- Sc2TeSe (P-6m2): optB86b-vdW total magnetic moment per atom 0.00 μ_B/atom
- Mg2SrSiH2 (P-3m1): r2SCAN E_f -0.41 eV/atom
- Cr2GaCsO8 (C2/m): r2SCAN total magnetic moment per atom 0.00 μ_B/atom
- Be2BrF3 (P21): r2SCAN Fröhlich coupling constant for electrons 1.72, large-polaron binding energy Ep (electrons) 155.8 meV, mode-averaged longitudinal polar-optical phonon energy 88 meV, clamped-ion dielectric constant ε∞ for polaron modeling 2.28, ε_static (polaron model input) 4.1
- calomel (dimercury dichloride): r²SCAN+rVV10 theoretical density 7.32 g cm⁻³, decomposition energy (negative if stable) -86 meV/atom, cohesive energy (E_coh) 1.77 eV/atom; vs experiment: density = 7.18 g/cm³ (β, tetragonal), cohesive energy = 631.21 kJ/mol for Hg2Cl2 (298 K)
- TaTl3Se2 (P-6m2): r²SCAN+rVV10 volume 24.7 Å3/atom
- InAsO4 (indium(III) arsenate) (Cmcm), without spin polarization: r2SCAN theoretical density 5.36 g cm⁻³, cohesive energy (E_coh) 4.37 eV/atom
- BeICl (I212121): HSE06 calculated electronic band gap 5.30 eV
- PtO2 (platinum(IV) oxide) (P-3m1): HSE06 total magnetic moment per atom 0.00 μ_B/atom
- Hg3BF5 (C2): optB86b-vdW total magnetic moment per atom 0.00 μ_B/atom
- V3S (I-42m): r²SCAN+rVV10 volume 12.4 Å3/atom; vs experiment: volume = 12.86 Å³/atom (diffraction)
- LiRuGa2 (P4/mmm): r2SCAN E_f -0.41 eV/atom
- MoO3 (molybdic oxide) (Cc): r²SCAN+rVV10 E_f -2.05 eV/atom; vs experiment: MoO3 (orthorhombic, Pnma): formation enthalpy = -745 kJ/mol (298 K)
- Pd5SiBi (P4/mmm): r2SCAN volume 16.4 Å3/atom
- ZnSiO3 (zinc metasilicate) (R-3c): HSE06 volume 8.3 Å3/atom; vs experiment: ZnSiO3 (C2/c): volume = 11.05 Å³/atom (diffraction)
- SnInBr3 (Cmcm): r²SCAN+rVV10 calculated Kane energy at the minimum direct band gap 0.71 eV
- PdK2RbF5 (Pnma): HSE06 calculated electronic band gap 3.79 eV
- CdMoTeO6 (cadmium telluromolybdate) (P-421m): G0W0 with spin-orbit coupling calculated electronic band gap 4.96 eV; vs experiment: band gap = 3.59 eV (tetragonal)
- Tl2PtSr (Cmcm): isotropic Eliashberg theory in PBEsol superconducting transition temperature from isotropic Eliashberg theory 0.5 K
- Cd2PI (Pna21): r2SCAN theoretical density 4.92 g cm⁻³, decomposition energy (negative if stable) -18 meV/atom, cohesive energy (E_coh) 2.10 eV/atom
- Hf3CaRb2O8 (R-3m): r2SCAN total magnetic moment per atom 0.00 μ_B/atom
- fluorite-type In2Au: r2SCAN minimum over directions of the r2SCAN phonon-limited resistivity ρ at room temperature 7.82 μΩ·cm, resistivity anisotropy ρ_max/ρ_min (r2SCAN) 1, phonon contribution to the resistivity at 77 K (Ziman formula, r2SCAN meta-GGA) 1.68 μΩ·cm, temperature coefficient of the phonon-limited resistivity at room temperature in r2SCAN 0.34 % per K, Drude relaxation time at room temperature (r2SCAN) 11.0 fs, ħω_p (r²SCAN) 7.55 eV
- BaSr2Cu6Al3 (P-3m1): PBEsol total magnetic moment per atom 0.00 μ_B/atom
- Bi2ZnSrK2 (R-3m): r2SCAN high-frequency dielectric constant ε∞ (r2SCAN) 8.96